Computed values

Formula; Space group; Functional; Volume per atom [A^3/atom]; expt.
ordered Mg₀.₅Zn₀.₅O; P3m1; MACE-MPA-0 (machine-learned potential); 12.3; -
InGaAl₂Sb₄; I4̄2m; DFT (PBE); 31.4; -
rutile SnO₂; -; DFT (PBE); 12.6; volume = 11.92 Å³/atom (diffraction)
Ga₂PN; P4̄m2; PET-MAD-S 1.6 (machine-learned potential); 15.5; -
L12 AuCu₃; -; DFT (PBE); 13.7; volume = 13.08 Å³/atom (diffraction)
ordered GaP₀.₅As₀.₅; R3m; DFT-LDA; 20.8; -
MgGeAs2; I-42d; DFT (PBEsol); 24.7; -
TaMoSe₄; Cm; rev-vdW-DF2; 21.0; -
FeRhGe; P-62m; DFT (PBEsol); 13.8; -
Si₆C₃Sn₂Ge; Cm; DFT (r2SCAN); 17.3; -
PbLa₂O₄; Cmcm; BLYP; 19.1; -
ordered ZnS₀.₅Se₀.₅; R3m; PET-MAD-S 1.6 (machine-learned potential); 21.1; -